Ca11(CN2)2N6 (P42/mnm): theory against experiment

### Highest zone-center phonon (calculated without LO-TO splitting)
| source | value | notes |
|---|---|---|
| DFT-r2SCAN | 2090 cm⁻¹ | calculated |
| experiment | 2008 cm⁻¹ | powder, IR absorption |